DFT results

| Formula | Space group | expt. | Theory | Remark | Result |
|---|---|---|---|---|---|
| CaV2O6 | C2/m | highest zone-centre phonon = 958 cm⁻¹ (powder, Raman spectroscopy) | r2SCAN | - | highest zone-centre vibrational wavenumber excluding the longitudinal-optical (LO) shift 1001 cm⁻¹; frequency of the most intense Raman mode in the 120–400 cm⁻¹ range 162 cm⁻¹; dS/dΩ of the strongest Raman line within 120–400 cm⁻¹ 535.7 10⁻⁹ per cm and steradian; Raman area ratio A_peak/A_total (strongest peak within 120–400 cm⁻¹ over full spectrum) 23 %; total Raman dS/dΩ (non-LO modes, 120–400 cm⁻¹) 1259.8 10⁻⁹ per cm and steradian |
| BaMg2(PO4)2 | R-3 | - | r2SCAN | - | calculated smallest valence-to-conduction band separation at the same k-point 6.41 eV |
| BaCaMgP2 | Cmc21, No. 36 | - | r2SCAN | - | mass per unit volume 3.30 g cm⁻³; decomposition energy ΔEd (compound minus competing phases) -26 meV per atom; cohesive energy (E_coh) 3.79 eV/atom |
| CsSb2Tl4 | Cmmm, No. 65 | - | G0W0 from r2SCAN | - | excited-electron lifetime at 2 eV from one-shot GW 6.5 fs; electron inelastic mean free path λ at 2 eV in the G0W0 approximation 4.1 nm; electron inelastic mean free path λ at 5 eV in the G0W0 approximation 1.37 nm; inelastic lifetime τ of 2 eV holes in the G0W0 approximation 4.7 fs; inelastic scattering length of holes at 2 eV in the G0W0 approximation 1.6 nm |
| β-AlNi | - | - | HSE06, intrinsic part, bands filled at 300 K | - | intrinsic spin Hall conductivity calculated with HSE06 137 ħ/e S/cm; HSE06 spin Hall conductivity with spin polarization parallel to the spin current 0 ħ/e S/cm |
| DyTl7 | Fm-3m, No. 225 | - | r2SCAN | - | mass per unit volume 11.77 g cm⁻³; decomposition energy ΔEd (compound minus competing phases) 32 meV per atom; Fermi-level density of states 0.46 per eV per atom |
| La2O5Zr(101) | Pnma, No. 62 | - | r2SCAN | - | surface energy 0.9 J m⁻² |
| CdAlSbS | Pmn21 | - | r2SCAN+rVV10 | - | mass per unit volume 4.54 g cm⁻³; decomposition energy ΔEd (compound minus competing phases) 37 meV per atom; cohesive energy (E_coh) 3.29 eV/atom |
| Li3Ni5O10 | P1, No. 1 | - | r2SCANh | - | magnetic moment 0.0 μB/atom |
| beta-K2SO4-type Ba2O4Si | - | volume = 15.84 Å³/atom (diffraction) | r2SCAN0 | - | mean atomic volume 16 Å^3/atom |
| BaMn2O3 | Immm | - | r2SCAN | - | magnetic moment 0.0 μB/atom |
| B2 MgAg | Pm-3m | formation enthalpy = -37.6 kJ/mol (B2) | r2SCAN | - | formation energy from the elements -0.2 eV/atom |
| Ga4SnSb2Te | I-4 | - | r2SCAN | - | formation energy from the elements -0.2 eV/atom |
| Sn2Te3 | P-3m1, No. 164 | - | r2SCAN | - | ω_log (r2SCAN) 6.9 meV; clean-limit London penetration depth (r2SCAN) 70 nm; coherence length ξ of the defect-free superconductor calculated with the r2SCAN functional 216 nm; relative spread of the superconducting gap Δk across the Fermi surface in r2SCAN 46 %; r2SCAN product λ⟨ω²⟩ of EPC constant and mean square phonon frequency 54 meV² |
| BiErO3 | R3c, No. 161 | - | HSE06 | 4f levels left out | calculated smallest valence-to-conduction band separation at the same k-point 4.67 eV |
| TlV5Se8 | Cm | - | r2SCAN | the magnetic order is undecided | maximum local magnetic moment 1.89 μ_B; magnetization 0.39 T |